{"formula": "monoclinic AuSn₃", "sg": "C2", "case": "V_Sn[0] center (14-fold site), periodic cell with 32 atoms", "xc": "HSE06", "density of states within about 0.4 eV of the Fermi level [states/eV per atom]": 0.371}
{"formula": "tetragonal Zr₂Rh₂Au(100)", "sg": "P4/mbm", "case": "film thickness 11.0 Å", "xc": "r2SCAN+SOC", "remark": "doubtful: the cells may differ in a second way, such as a distortion that only some of them made, so their differences needn't come from the stated change", "work function [eV]": 3.64}
{"formula": "orthorhombic Sc₃Se", "sg": "Pnma", "xc": "AM05", "density of states within about 0.4 eV of the Fermi level [states/eV per atom]": 1.101}
{"formula": "Ca2Ag3AlSn4", "sg": "P-4m2", "case": "neutral Ag vacancy (5-fold site), 30-atom cell, from the pure elements", "xc": "r²SCAN", "formation energy [eV]": 0.28}
{"formula": "orthorhombic Pt₄ZnCd₂Al", "sg": "Fmm2", "xc": "vdW-DF3-opt1", "remark": "doubtful: it includes the strain energy of another functional's geometry", "energy of mixing from Pt4Zn3Al and Pt4Cd3Al in the I4/mmm structure [meV/atom]": 47.89}
{"formula": "hexagonal MgHfPd₂", "sg": "P6₃/mmc", "case": "Pd_Mg[0] center, periodic cell with 32 atoms", "xc": "r²SCAN", "mean outward shift of the defect site's first shell of neighbours [Å]": 0.027, "largest shift of a host atom [Å]": 0.120}
{"formula": "hexagonal ScIr₆Si₄", "sg": "P-6m2", "case": "V_Ir[0] center (4-fold site), 33-atom cell, chemical potentials of the pure elements", "xc": "r2SCAN+rVV10", "remark": "doubtful: it includes the strain energy of another functional's geometry", "formation energy [eV]": 1.71}
{"formula": "BaAu2SnSb", "sg": "I-4m2", "case": "(100) surface, 4.7 Å film", "xc": "r2SCAN+D3(BJ)-ATM", "work function [eV]": 3.52}
{"formula": "monoclinic MoMn₂Si", "sg": "C2/m", "xc": "PBEsol", "bulk modulus [GPa]": 278}
{"formula": "Co4Ni5", "sg": "I4/mmm", "case": "(100) surface, 3.7 Å film", "xc": "r²SCAN", "net magnetic moment [μB/atom]": 1.34}
{"formula": "tetragonal SrRhGa₃(100)", "sg": "I4mm", "case": "film thickness 8.7 Å", "xc": "PET-MAD-S 1.6 (machine-learned potential)", "surface energy [J/m2]": 0.91}
{"formula": "trigonal Ga₈As₇Sb", "sg": "P3m1", "xc": "HSE06", "computed widest gap near the Fermi level [eV]": 0.408, "computed gap between filled and empty levels [eV]": 0.408}
{"formula": "monoclinic CuZnGaSe₃", "sg": "Cm", "case": "Cd_Zn center, 1/6 substitution", "xc": "PBEsol", "computed gap between filled and empty levels [eV]": 0.000}
{"formula": "W2MoTe6", "sg": "P-6m2", "xc": "r2SCAN50", "computed widest gap near the Fermi level [eV]": 2.604, "computed gap between filled and empty levels [eV]": 2.604}
{"formula": "IrPt2", "sg": "P-3m1", "case": "(10-10) surface, 7.2 Å film", "xc": "r²SCAN", "surface energy [J/m2]": 2.08}
{"formula": "trigonal Rh₂Pd(0001)", "sg": "P-3m1", "case": "film thickness 19.8 Å", "xc": "r²SCAN", "density of states within about 0.2 eV of the Fermi level [states/eV per atom]": 1.739}
{"formula": "In2Ga2STe5", "sg": "Cm", "case": "(010) surface, 8.3 Å film", "xc": "HSE06", "ionization energy [eV]": 5.92}
{"formula": "hexagonal Zr₁₀Ga₃Bi₃", "sg": "P-62m", "case": "V_Bi[0] center, periodic cell with 32 atoms", "xc": "r2SCAN+SOC", "density of states within about 0.4 eV of the Fermi level [states/eV per atom]": 0.720}
{"formula": "orthorhombic Y₂RuIr₃Si₄", "sg": "C222", "xc": "LDA", "density of states within about 0.4 eV of the Fermi level [states/eV per atom]": 0.495}
{"formula": "Ba3Sc2NbO9", "sg": "P-3m1", "xc": "AM05", "density of states within about 0.4 eV of the Fermi level [states/eV per atom]": 0.554}
{"formula": "TiFe₂Rh", "case": "(110) slab, ca. 8 Å thick, outermost iron exchanged for manganese", "xc": "BLYP", "remark": "doubtful", "computed band gap [eV]": 0.00}
{"formula": "tetragonal Ag₂HgGeTe₄(100)", "sg": "I-42m", "case": "film thickness 15.8 Å", "xc": "HSE06", "electron affinity [eV]": 4.82}
{"formula": "rhombohedral Al4C3", "sg": "R-3m", "case": "W substituting for Al (4-fold site), 1 in 28", "xc": "HSE03", "remark": "doubtful: the moment doesn't fit the electron count, so bands are partly filled on this k-mesh", "computed widest gap near the Fermi level [eV]": 1.169, "computed gap between filled and empty levels [eV]": 0.000, "net spin moment of the cell [μB]": 1.5, "largest spin moment on one atom [μB]": 0.736, "experiment": "undoped Al4C3 (R-3m): band gap 2.3 eV (single crystal, optical absorption)"}
{"formula": "orthorhombic Sn₇ZnO₈", "sg": "Amm2", "case": "Cu_Sn center (site 2 of 5), 1/14 substitution", "xc": "r2SCAN+D3(BJ)", "lattice constant a [Å]": 3.809, "lattice constant b [Å]": 7.547, "lattice constant c [Å]": 19.13, "mean distance from the doped site to its 4 nearest neighbours [Å]": 1.939, "change in volume per atom [%]": 0.133}